Calculated properties

Compound	Symmetry	System	Method	Remark	Result	experimental value
La<sub>2</sub>InSi<sub>2</sub>	C2/m, #12	-	MS0	-	density of states within about 0.2 eV of the Fermi level 0.377 states/eV per atom	-
W<sub>4</sub>V<sub>3</sub>	R-3m, #166	-	PBEsol	-	density of states within about 0.2 eV of the Fermi level 0.720 states/eV per atom; shear modulus (Hill average) 95.06 GPa; Young's modulus (Hill average) 255.2 GPa; elastic constant C11 389.5 GPa; elastic constant C12 199.9 GPa; elastic constant C13 217.4 GPa	-
diiron silicide	P-3m1, #164	-	r2SCAN	-	density of states within about 0.2 eV of the Fermi level 0.367 states/eV per atom; spin polarisation near the Fermi level 66.29 %; largest spin moment on one atom 2.755 μB	-
RuPdSi	P4/nmm, #129	-	TPSS	-	density of states within about 0.2 eV of the Fermi level 0.973 states/eV per atom	-
Hf<sub>2</sub>Ni<sub>6</sub>B	Fm-3m, #225	-	PBEsol	-	density of states within about 0.2 eV of the Fermi level 0.716 states/eV per atom	-
HfAg	P4/nmm	+2.25% shear strain between [100] and [001]	PBEsol	-	density of states within about 0.2 eV of the Fermi level 0.523 states/eV per atom; mean Fermi velocity 4.971 10⁵ m/s; energy relative to the unstrained cell 2.555 meV/atom; shear stress 1.923 GPa	-
tin monosulfide	Imm2, #44	-	v2-sregTM	-	density of states within about 0.2 eV of the Fermi level 0.033 states/eV per atom	-
InGa<sub>2</sub>B<sub>2</sub>Bi<sub>5</sub>	R3m, #160	+3.6% biaxial strain in the (0001) plane	rVV10	-	density of states within about 0.2 eV of the Fermi level 0.222 states/eV per atom	-
YZr<sub>2</sub>Al<sub>4</sub>	I4/mmm, #139	-	PBEsol	-	density of states within about 0.2 eV of the Fermi level 1.004 states/eV per atom	-
Ta4CrMo	Amm2	-	TM	-	density of states within about 0.2 eV of the Fermi level 0.879 states/eV per atom	-
Ti<sub>5</sub>ZnTl<sub>2</sub>	I4/mmm, #139	-	WC	-	density of states within about 0.2 eV of the Fermi level 1.102 states/eV per atom	-
WFe3Ni4	I4/mmm	-	r2SCAN	-	density of states within about 0.2 eV of the Fermi level 0.602 states/eV per atom; spin polarisation near the Fermi level -17.69 %; largest spin moment on one atom 2.963 μB	-
InSbTe<sub>3</sub>	P3m1, #156	-	LDA	-	density of states within about 0.2 eV of the Fermi level 0.142 states/eV per atom	-
W<sub>2</sub>IrPtNi<sub>2</sub>	P4mm, #99	on the lattice of W2CoPtNi2	WC	doubtful	density of states within about 0.2 eV of the Fermi level 0.958 states/eV per atom	-
BaMg<sub>2</sub>Au<sub>2</sub>	I4/mmm, #139	-0.75% uniaxial strain along [001]	r2SCAN	-	density of states within about 0.2 eV of the Fermi level 0.445 states/eV per atom; energy relative to the unstrained cell 0.270 meV/atom; uniaxial stress, positive in tension -0.326 GPa	-
cobalt metagermanate	Cmcm, #63	on the lattice of MnGeO3	vdW-DF-cx	-	density of states within about 0.2 eV of the Fermi level 0.512 states/eV per atom; spin polarisation near the Fermi level -99.98 %; largest spin moment on one atom 2.549 μB	unstrained CoGeO3 (C2/c): ordered moment = 2.86 μB (single crystal, for Co, 3 K, single-crystal neutron diffraction)
HfRh	P4/mmm, #123	on the lattice of TaRh	optB88-vdW	-	density of states within about 0.2 eV of the Fermi level 0.889 states/eV per atom; mean Fermi velocity 5.856 10⁵ m/s	-
Rh<sub>2</sub>Pt<sub>3</sub>Cu<sub>2</sub>	R3m, #160	at 16 GPa	rMS-RPBEl	-	density of states within about 0.2 eV of the Fermi level 1.132 states/eV per atom	-
V<sub>2</sub>Mo<sub>5</sub>	C2/m, #12	-	r2SCAN+rVV10	-	density of states within about 0.2 eV of the Fermi level 0.523 states/eV per atom	-
GdNiSb<sub>2</sub>	P4/nmm, #129	-	MS0	-	density of states within about 0.2 eV of the Fermi level 0.554 states/eV per atom; spin polarisation near the Fermi level -13.12 %; largest spin moment on one atom 6.899 μB	-
Ta<sub>6</sub>W	C2/m, #12	+4.5% biaxial strain in the (010) plane	TASK	-	density of states within about 0.2 eV of the Fermi level 1.006 states/eV per atom	-
Ti<sub>2</sub>SSe<sub>3</sub>	-	isolated sheet	rSCAN	-	density of states within about 0.2 eV of the Fermi level 0.217 states/eV per atom	-
Ta<sub>8</sub>Pb	I4/mmm, #139	-	HISS	-	density of states within about 0.2 eV of the Fermi level 0.740 states/eV per atom	-
Nb<sub>5</sub>Se<sub>4</sub>	I4/m, #87	+2.25% shear strain between [001] and [100]	PBEsol	-	density of states within about 0.2 eV of the Fermi level 0.544 states/eV per atom; energy relative to the unstrained cell 2.287 meV/atom; shear stress 1.757 GPa	-
Hf<sub>6</sub>CoS<sub>2</sub>	P-62m, #189	-	LDA	-	density of states within about 0.2 eV of the Fermi level 0.527 states/eV per atom	-
MgAuSb	F-43m, #216	-2% biaxial strain in the (001) plane	r2SCAN	-	density of states within about 0.2 eV of the Fermi level 0.130 states/eV per atom; energy relative to the unstrained cell 5.365 meV/atom; mean in-plane stress, positive in tension -1.874 GPa	-
CdNbF<sub>6</sub>	Fm-3m, #225	-	r2SCAN	doubtful: the average over energy may be far from the value at the Fermi level itself, and can even change the other way	density of states within about 0.2 eV of the Fermi level 1.963 states/eV per atom	-
AgIn<sub>4</sub>	I4<sub>1</sub>/a, #88	-	WC	-	density of states within about 0.2 eV of the Fermi level 0.440 states/eV per atom	-
TiRhCu<sub>2</sub>	I4/mmm, #139	+3% uniaxial strain along [100], other dimensions held	PBEsol	-	density of states within about 0.2 eV of the Fermi level 0.434 states/eV per atom; mean Fermi velocity 3.736 10⁵ m/s; energy relative to the unstrained cell 7.837 meV/atom; uniaxial stress, positive in tension 7.396 GPa	-
YAu	Cmcm, #63	-	r2SCAN	-	density of states within about 0.2 eV of the Fermi level 0.697 states/eV per atom; mean Fermi velocity 3.859 10⁵ m/s	-
ZrPd<sub>7</sub>	Fm-3m, #225	at 3 GPa	optPBE-vdW	-	density of states within about 0.2 eV of the Fermi level 0.820 states/eV per atom; shear modulus (Hill average) 61.04 GPa; Young's modulus (Hill average) 164.4 GPa; elastic constant C11 223.1 GPa; elastic constant C12 156.6 GPa; elastic constant C44 91.57 GPa	-
Al<sub>3</sub>S<sub>4</sub>	P-43m, #215	-	PBEsol	-	density of states within about 0.2 eV of the Fermi level 0.321 states/eV per atom; energy relative to the C2/m structure 79.93 meV/atom	-